DFT results

r2SCAN meta-GGA run on Mg₁₄Si₅O₂₄ (Pbam), -1% equibiaxial strain in (001) finished: computed band gap = 5.92 eV
HSE06 hybrid DFT run on BaZrN₂ (R3̄m) (remark: doubtful) finished: computed band gap = 0.42 eV; vs observed: BaZrN2 (P4/nmm): band gap 1.97 eV (polycrystal, optical absorption edge)